ordered Mg$_{0.5}$Zn$_{0.5}$Lu [Fm$\bar{3}$m, No. 225] was studied in WC (remark: without LO-TO splitting), where its highest zone-center phonon equals 268 cm⁻¹. Within PET-OMAD-S (machine-learned potential), wurtzite InAs (-4.5% isotropic strain within the (0001) plane) is found to have a mean lattice thermal conductivity at 300 K of 12.90 W/(m K), a lattice thermal conductivity across the c axis at 300 K of 11.31 W/(m K), a lattice thermal conductivity along the c axis at 300 K of 16.06 W/(m K) and a mean lattice thermal conductivity at 300 K with a single isotope of each element of 12.91 W/(m K). In the lab, InAs (P63mc) shows a thermal conductivity of 14 W/(m K) (nanostructure, 70 nm, along c, 295 K, 3-omega on suspended single nanowires). Within PET-OMat-S (machine-learned potential), Be3Zn5S8 [P3m1] is found to have a shear modulus (Hill average) of 38.93 GPa, a Young's modulus (Hill average) of 99.61 GPa, an elastic constant C11 of 124.7 GPa, an elastic constant C12 of 49.86 GPa, an elastic constant C13 of 42.31 GPa and an elastic constant C33 of 160.7 GPa. Within DFT (PBEsol), CdMgSSe [P3m1, No. 156] is found to have a volume of 25.4 Å³ per atom. Within MACE-MPA-0 (machine-learned potential), Y$_{2}$O$_{3}$ [R$\bar{3}$c, No. 167] is found to have a volume of 14.9 Å³ per atom. Measurements on Y2O3 (Ia-3) find a volume of 14.81 Å³/atom (diffraction). eta-AuSn$_{4}$ [Ccce, No. 68] (+1.6% isotropic strain within the (001) plane) was studied in DFT-LDA, where its theoretical band gap equals 0.00 eV. HfZrMoRh [P4mm, No. 99] was studied in MACE-MPA-0 (machine-learned potential), where its volume equals 18.1 Å³ per atom. Within SCAN, MgCdZn$_{2}$S$_{4}$ [Amm2, No. 38] is found to have a theoretical smallest direct gap of 2.401 eV.